{"formula": "SnGe2", "sg": "P-6m2", "xc": "PET-MAD-S 1.6 (machine-learned potential)", "average volume per atom [A^3/atom]": 27.1}
{"formula": "Sr3Ru2NiO9", "sg": "Cmcm", "xc": "PBE+U", "average volume per atom [A^3/atom]": 12.7}
{"formula": "GaAlP2", "sg": "R3m", "case": "R3m order with 25% unlike pairs", "xc": "GFN1-xTB (tight binding)", "average volume per atom [A^3/atom]": 21.9}
{"formula": "Fe8Co7Pt", "sg": "P4/mmm", "xc": "SevenNet-l3i5 (machine-learned potential)", "average volume per atom [A^3/atom]": 11.2}
{"formula": "aluminium oxide (Al2O3)", "sg": "P-4m2", "measured": "Al2O3 (R-3c): volume 8.50 Å³/atom (diffraction)", "xc": "PBEsol", "average volume per atom [A^3/atom]": 10.2}
{"formula": "magnesium metastannate (MgSnO3)", "sg": "R3m", "xc": "LDA", "average volume per atom [A^3/atom]": 12.9}
{"formula": "1T-tantalum diselenide", "sg": "P-3m1", "case": "+2% biaxial strain in the (0001) plane", "measured": "unstrained TaSe2 (P63/mmc): volume 21.75 Å³/atom (diffraction)", "xc": "LDA", "average volume per atom [A^3/atom]": 20.9}
{"formula": "vesignieite (BaH2Cu3V2O10)", "sg": "C2/m", "measured": "volume 11.64 Å³/atom (diffraction)", "xc": "PET-MAD-S 1.6 (machine-learned potential)", "average volume per atom [A^3/atom]": 11.7}
{"formula": "KMgSb", "sg": "P4/nmm", "case": "-2% biaxial strain in the (001) plane", "measured": "unstrained KMgSb (P4/nmm): volume 31.65 Å³/atom (diffraction)", "xc": "LDA", "average volume per atom [A^3/atom]": 28.9}
{"formula": "Hf3SiNb2N6", "sg": "P-3m1", "xc": "PET-OMat-S (machine-learned potential)", "average volume per atom [A^3/atom]": 10.9}
{"formula": "TiV2NbSi8", "sg": "Pmm2", "case": "-1% biaxial strain in the (001) plane", "xc": "r²SCAN", "average volume per atom [A^3/atom]": 13.6}
{"formula": "Na2LaYO4", "sg": "C2/m", "case": "-3% uniaxial strain along [100]", "xc": "SevenNet-l3i5 (machine-learned potential)", "average volume per atom [A^3/atom]": 15.1}
{"formula": "Li2InSb", "sg": "P4/mmm", "case": "+2.4% biaxial strain in the (001) plane", "xc": "SCAN", "remark": "doubtful: the k-mesh, or the interpolation on it, may be too coarse", "average volume per atom [A^3/atom]": 20.3}
{"formula": "AgTaP2", "sg": "R-3m", "case": "at 5 GPa", "xc": "PBEsol", "average volume per atom [A^3/atom]": 15.8}
{"formula": "rock-salt ZrN", "sg": "Fm-3m", "measured": "volume 11.99 Å³/atom (diffraction)", "xc": "SevenNet-l3i5 (machine-learned potential)", "average volume per atom [A^3/atom]": 12.3}
{"formula": "rock-salt SnSb", "sg": "Fm-3m", "case": "-1% uniaxial strain along [111]", "measured": "unstrained SnSb (Fm-3m): volume 28.79 Å³/atom (diffraction)", "xc": "LDA", "average volume per atom [A^3/atom]": 27.5}